First-principles data

Compound  Space group  Case  Functional  Remark  Result  lab value
PbB<sub>2</sub>GeO<sub>6</sub>  R-3, no. 148  (0001) plane strained biaxially by -1.5%, remaining dimensions unchanged  GGA-PBE  -  mean distance to the closest neighbouring atom 1.549 Å; minimum distance from B to its nearest neighbors 1.380 Å; longest B–X distance (X = first-shell neighbor) 1.380 Å  -
ZnSnO<sub>2</sub>  P4/nmm, no. 129  -  revPBE+D3  doubtful  electron effective mass 0.37 m₀  -
CaCdBr4  C2/m  -  r²SCAN  -  electron effective mass 0.39 m₀  -
LaGdB<sub>12</sub>  Fm-3m, no. 225  -1% axial strain in the [110] direction  MACE-MPA-0 (machine-learned potential)  -  strain energy 0.607 meV atom⁻¹; longitudinal stress in uniaxial tension (+) or compression (−) -1.903 GPa  -
Pb<sub>2</sub>STe  R-3m, no. 166  -  GGA-PBEsol  -  compression modulus 52 GPa  -
Mg<sub>2</sub>NbO<sub>4</sub>  Imma, no. 74  -  MACE-MPA-0 (machine-learned potential)  -  compression modulus 148 GPa  -
Al3Ni2  R-3m  -  DFT-LDA  -  average DOS within approximately ±0.2 eV of the Fermi level 0.615 states/eV per atom  -
TaSiC2  P3m1  -  PET-OMat-S (machine-learned potential)  -  compression modulus 192 GPa  -
KS<sub>3</sub>I  R3m, no. 160  -  MACE-MPA-0 (machine-learned potential)  -  volume per atom 37.1 Å3/atom  -
Pt<sub>4</sub>Ge<sub>3</sub>  C2/m, no. 12  -  LAK  -  average DOS within approximately ±0.2 eV of the Fermi level 0.375 states/eV per atom  -
cubic PbTiO<sub>3</sub>  -  relaxed from Pm-3m  HSE  -  calculated bandgap energy 2.69 eV  -
Li<sub>2</sub>TaAsO<sub>6</sub>  R3, no. 146  -1.2% (0001) biaxial strain  GGA-PBE  -  lattice constant a 4.997 Å; unit-cell edge length c 13.41 Å; density 6.285 g cm⁻³; mean distance to the closest neighbouring atom 1.886 Å; minimum distance from Ta to its nearest neighbors 1.945 Å; longest Ta–X distance (X = first-shell neighbor) 2.037 Å  -
CoCuSn<sub>2</sub>  P-6m2, no. 187  -3% axial strain in the [11-20] direction  GGA-PBE  -  mean strain normal to the load axis 1.239 %  -
AlB2-type HfB<sub>2</sub>  -  -  GGA-PBE  -  average DOS within approximately ±0.2 eV of the Fermi level 0.094 states/eV per atom  -
WMoSTe<sub>3</sub>  P3m1, no. 156  +1% (0001) biaxial strain  rev-vdW-DF2  -  lattice constant a 3.475 Å; unit-cell edge length c 13.55 Å; density 8.141 g cm⁻³; mean distance to the closest neighbouring atom 2.643 Å; minimum distance from Mo to its nearest neighbors 2.469 Å; longest Mo–X distance (X = first-shell neighbor) 2.740 Å  -
CdZnS2  R3m  -  HSE06@PBE  -  calculated E<sub>g</sub> (direct) 2.212 eV  -
GeSi<sub>2</sub>  P-3m1, no. 164  +2.4% strain along the [1-100] axis, no transverse cell relaxation  GGA-PBEsol  -  calculated E<sub>g</sub> (direct) 0.884 eV  -
CsBiO<sub>2</sub>  R-3m, no. 166  -  MACE-MPA-0 (machine-learned potential)  -  lowest zone-center optical phonon frequency (negative if imaginary) -95.61 1/cm  -
cubic SrVO<sub>3</sub>  Pm-3m, no. 221  at 12 GPa  GGA-PBE  -  average DOS within approximately ±0.2 eV of the Fermi level 0.309 states/eV per atom; spin polarization around the Fermi energy 14.15 %; G<sub>VRH</sub> 131.9 GPa; Hill-averaged Young's modulus 332.9 GPa; single-crystal elastic constant C11 417.9 GPa; single-crystal elastic constant C12 140.9 GPa  SrVO3 (Pm-3m) at ambient pressure: shear modulus = 90 GPa, Young's modulus = 224 GPa
Ir<sub>4</sub>GeSi<sub>3</sub>  R3, no. 146  -  DFT-LDA  -  density 14.34 g cm⁻³; mean distance to the closest neighbouring atom 2.472 Å; lattice constant a 6.698 Å; unit-cell edge length c 8.278 Å; mean distance d<sub>avg</sub> of the 13 nearest atoms from the Ir site 2.735 Å  -
Si<sub>5</sub>P<sub>6</sub>O<sub>25</sub>  R-3, no. 148  +2.4% (0001) biaxial strain  GGA-PBE  -  strain energy 5.469 meV atom⁻¹; mean in-plane stress (negative in compression) 2.998 GPa  -
LiAuCl2  R-3m  -  r²SCAN  -  E<sub>f</sub> -0.94 eV atom⁻¹  -
WGeSi  Cmcm, no. 63  -1% (010) biaxial strain  PET-OMAD-S (machine-learned potential)  -  strain energy 3.939 meV atom⁻¹; mean in-plane stress (negative in compression) -4.568 GPa  -
ZrTiSi<sub>2</sub>  Pmn2<sub>1</sub>, no. 31  (001) plane strained biaxially by +1%, remaining dimensions unchanged  GGA-PBEsol  -  mean distance to the closest neighbouring atom 2.543 Å; minimum distance from Si to its nearest neighbors 2.446 Å; longest Si–X distance (X = first-shell neighbor) 2.935 Å  -